Computed values

r2SCAN predicts that orthorhombic Fe-Ni compound Fe5Ni3 in Cmmm, #65 has a crystallographic density Dx of 8.26 g/cm3, an E_compound − E_competing phases of 37 meV atom⁻¹, a cohesive energy of 4.71 eV atom⁻¹ and a N(EF) of 0.65 per eV per atom.
HSE06 predicts that Mg3In2S6 in R3 has a net spin moment of 0.00 μB per atom.
r2SCAN+rVV10 gives the (01-11) trigonal In2Sb4Se9 surface in P-3c1, #165 a γ_surf of 0.26 J/m^2.
r2SCAN predicts that tetragonal ordered ScSe0.5S0.5 in P4/mmm, #123 has a G of 52 GPa and a Young modulus of 132 GPa.
r2SCAN+U predicts that tetragonal NiGeO4 in I41md, #109 has a net spin moment of 0.00 μB per atom.
r2SCANh predicts that monoclinic Sr3W2O9 (strontium tungsten oxide) in C2/c, #15 has a high-frequency dielectric constant of 4.11, a lowest Γ-point optical vibrational wavenumber of 32 cm^-1 and a maximum zone-center phonon frequency with LO-TO splitting of 916 cm^-1.
r2SCAN gives orthorhombic Nb2Cr2C3 (niobium chromium carbide) in Cmcm, #63 a heat of formation of -0.19 eV atom⁻¹.
r2SCAN predicts that Ba5Mg4Zn4 in I4/m has a G of 13 GPa and a Young modulus of 32 GPa.
r2SCAN gives the (111) face of orthorhombic Rb2As3 (rubidium arsenide) in Fmmm, #69 a γ_surf of 0.15 J/m^2.
r2SCAN, from the optical spectrum gives orthorhombic Y2Ge5 (yttrium germanide) in Pmmn, #59 (wavelength: 633, thickness: 10) a conduction-electron plasma energy of 4.95 eV.
an optimally tuned hybrid with spin-orbit coupling predicts that cubic ordered In0.75Al0.25P in P-43m, #215 has a theoretical VBM–CBM gap of 2.12 eV. As measured, In0.75Al0.25P (alloy, P63mc) has a band gap of 2.05 eV (nanostructure, 300 K, cathodoluminescence).
Boltzmann equation in r2SCAN predicts that rhombohedral YCr(BO3)2 in R-3, #148 has a relative coherence contribution to the lattice thermal conductivity at 300 K (BTE, r2SCAN) of 2.53 % and an average phonon linewidth-to-frequency ratio at 300 K from the Boltzmann transport equation with r2SCAN of 1.16 %.
MPB, on r2SCAN with the gap of HSE06 gives double perovskite Sr2ScTaO6 in P21/c, #14 a minimum wavelength for anomalous GVD in a waveguide of 602 nm.
PBEsol predicts that LaSnBi in Cmcm has a heat of formation of -0.78 eV atom⁻¹.
HSE06 predicts that tetragonal CuPN2 in I-42d, #122 has a heat of formation of -0.26 eV atom⁻¹.
RPBE predicts that orthorhombic magnesium niobate in Pbcn, #60 (compare: mixture) has a volume V from the Hammer–Hansen–Nørskov functional (RPBE) of 12.03 A^3/atom and a RPBE formation energy of -2.571 eV atom⁻¹. Measurements on it find a volume of 11.31 Å³/atom (diffraction) and a formation enthalpy of -2576 kJ/mol (powder, DSC heat of reaction of MgO with Nb2O5).
r2SCAN+rVV10 predicts that orthorhombic KNaS (potassium sodium sulfide) in Pnma, #62 has a net spin moment of 0.00 μB per atom.
r2SCAN+rVV10 gives SO2 in Aea2 a crystallographic density Dx of 2.09 g/cm3, an E_compound − E_competing phases of -32 meV atom⁻¹ and a cohesive energy of 3.99 eV atom⁻¹. In experiments on SO2 (phase not stated), the density is 1.928 g/cm³ (82 K).
r2SCAN gives the (110) face of monoclinic HfZr4O (hafnium zirconium oxide) in C2/c, #15 a γ_surf of 2.01 J/m^2.
r2SCAN predicts that Ba3Hg4Pb7 in C2/m has a volume per atom of 32.4 A^3/atom.
r2SCAN gives trigonal CuNb2CS2 in P3m1, #156 a relative spread of the superconducting gap over the Fermi surface (r2SCAN, with any SOC correction) of 21 %, a r2SCAN London penetration depth λL in the clean limit, including any SOC correction of 66 nm, a clean-limit coherence length (r2SCAN, with any SOC correction) of 131 nm, a twice the first moment of the Eliashberg function α²F(ω) of 420 meV² and an Allen-Dynes logarithmic average frequency ωln (r2SCAN, any SOC correction included) of 18.4 meV.
r2SCAN gives the (20-1) face of monoclinic Y2Os3B5 (yttrium osmium boride) in C2, #5 a γ_surf of 2.20 J/m^2.
HSE06 gives orthorhombic TlDy3Te2 (thallium dysprosium telluride) in Immm, #71 (temperature: 300) a Γ_4ph/Γ_total of heat-carrying modes (300 K, BTE, HSE06) of 11.1 % and a κ-weighted median phonon MFP (HSE06, BTE, 300 K) of 33.2 nm.
r2SCAN gives zinc-blende BP in F-43m an optical dielectric constant calculated with r2SCAN of 8.74. In experiments on it, the electronic permittivity is 7.8 (300 K).